Calculated properties

## GdCuCd₇Zn₇Te₈Se₈(0 1 0) surface (#8)
r²SCAN+rVV10 results
surface energy per unit area: 0.6 J m-2

## SmPd5Si (P4/mmm)
r2SCAN meta-GGA results
calculated density: 10.16 g/cm3
signed distance to the hull of all other phases (positive above): 12 meV atom⁻¹
electronic density of states at the Fermi level N(EF): 0.13 per eV per atom

## Ag10Te (Cmcm)
r²SCAN+rVV10 results
formation energy per atom: 0.0 eV per atom

## Cs₂Cd₃S₄(0 1 0) surface (#72)
r2SCAN meta-GGA results
ionisation energy: 5.0 eV

## NaAgAl₂(CO₃)₂(OH)₄ (#12)
r2SCAN meta-GGA results
STH binding energy: 0.95 eV
self-trapped hole level depth: 2.21 eV

## BaHfSe3 (Pnma)
r²SCAN+rVV10 results
average volume per atom: 27 Å³ per atom

## Ca₃SbN (#194)
r2SCAN meta-GGA results
average volume per atom: 23 Å³ per atom
experimental value: Ca3SbN (Pm-3m): volume 22.87 Å³/atom (diffraction)

## Sr3Si4Se (Pnma)
r2SCAN meta-GGA results
magnetic moment: 0.0 μ_B/atom

## Zn₂InTi₂TaO₁₀(1 0 2) surface (#57)
r2SCAN meta-GGA results
ionisation energy: 6.7 eV

## Mn₂Al₃Si (#99)
r2SCAN meta-GGA results
shear modulus G: 101 GPa
E: 244 GPa

## MgCoTi₂O₆ (#146)
HSE06 hybrid DFT results
formation energy per atom: -2.8 eV per atom

## MgPt₄P (#123)
r2SCAN meta-GGA results
bulk modulus: 143 GPa

## KCuCO₃ (#64)
r2SCAN meta-GGA results
calculated energy gap: 2.6 eV

## Al4PS3Cl3 (R-3m)
r²SCAN+rVV10 results
calculated density: 1.85 g/cm3
signed distance to the hull of all other phases (positive above): 119 meV atom⁻¹
cohesive energy per atom: 4.14 eV per atom

## arsenolite (As₄O₆) (#227)
a fit to the RPA's screening (on r²SCAN's bands) results
range-separation parameter: 1.30 Å⁻¹

## Cu₂Ni₂Mo₃O₁₂ (#62)
r²SCAN+U results
average volume per atom: 12 Å³ per atom

## Li₁₆Zn₈Al₁₆Se₃₇S₂ (#1)
r²SCAN+rVV10 results
shear modulus G: 20 GPa
E: 52 GPa

## Cs3BiO (Cm), (10-1) surface
r²SCAN+rVV10 results
remark: may be polar
surface energy per unit area: 0.3 J m-2

## RbIn₃Ta₃WO₁₂ (#166)
r2SCAN meta-GGA results
shear modulus G: 92 GPa
E: 229 GPa

## Mn₂Ti₃O₈ (#212)
HSE06 hybrid DFT results
average volume per atom: 12 Å³ per atom

## CaPaSb2 (R-3m)
r2SCAN meta-GGA results
remark: the magnetic order is undecided
magnetic moment: 0.0 μ_B/atom

## Lu₄Hf₃S₁₂ (#12)
r²SCAN+D4 results
magnetic moment: 0.0 μ_B/atom

## Cs₅Li₆Sc₃₆In₂₇Te₇₄ (#146)
r²SCAN+rVV10 results
formation energy per atom: -1.1 eV per atom

## Sr₁₁CaSi₄Se₁₀ (#11)
r2SCAN meta-GGA results
shear modulus G: 26 GPa
E: 64 GPa

## TiAlSn (#129)
r2SCAN meta-GGA results
remark: the magnetic order is undecided
magnetic moment: 0.0 μ_B/atom

## perovskite CaHfO₃(0 0 1) surface
the study of adsorption in HSE06 (starting from r²SCAN's structures) results
hybrid-DFT (HSE06) adsorption energy for *F: 0.48 eV

## Cs2SrB3CN2 (C2), (001) surface
r²SCAN+rVV10 results
surface energy per unit area: 0.2 J m-2

## RaThO3 (Pm-3m)
r²SCAN+rVV10 results
bulk modulus: 122 GPa

## CoN (#216)
r2SCAN meta-GGA results
magnetic moment: 0.0 μ_B/atom

## Ti₂Sb₃Se₂S₂ (#2)
r²SCAN+D4 results
average volume per atom: 25 Å³ per atom

## YIrSi (#62), elements: metals
r2SCAN meta-GGA results
minimum site-exchange energy of two unlike atoms: 2.51 eV

## SiSe₂ (#72), boron on the silicon site
the study of a defect (r²SCAN+rVV10, against HSE06's band edges, with one trapped carrier's self-interaction removed) results
defect formation enthalpy at mid-gap EF under the growth conditions most favourable to the defect: 0.68 eV